DFT results

DFT-r2SCAN run on YCo₄B (P6/mmm), B_Co + Co_B antisite pair, charge: 0 finished: energy to exchange two nearby atoms = 1.65 eV
r²SCAN+U run on MgVO₃ (Cmcm) finished: volume = 13.9 Å³ per atom; vs measured: MgVO3 (Cmmm): volume = 13.88 Å³/atom (diffraction)